DFT results

PBEsol gives ordered Ge0.4Si0.6 in Cm (biaxially strained by -3% in the (010) plane) an a-axis lattice constant of 12.59 Å, a unit cell dimension b of 3.988 Å, a c lattice constant of 9.295 Å, a calculated density of 3.757 g/cm^3, a ⟨d_NN⟩ of 2.332 Å and a smallest first-neighbour distance of silicon of 2.304 Å. In experiments on unstrained WS2 (P63/mmc), the volume is 17.68 Å³/atom (diffraction). SevenNet-l3i5+D3(BJ) (machine-learned potential) gives WS2 in P63/mmc (biaxially strained by +3% in the (0001) plane) a volume of 18.3 Å³/atom. MACE-MPA-0 (machine-learned potential) predicts that HfSrSi3O9 in P-6c2 has a stiffness matrix element C44 of 52.89 GPa, a Poisson's ratio (Voigt–Reuss–Hill average) of 0.283, an aggregate compressional wave velocity V_P of 6.423 km/s, a speed of sound (shear waves, polycrystal) of 3.532 km/s and a Debye temperature from elastic constants of 486.2 K. HSE06@PBE gives ordered Hg0.375Zn0.625S in P3m1 (biaxially strained by +1% in the (0001) plane) a calculated band gap E_g of 1.44 eV.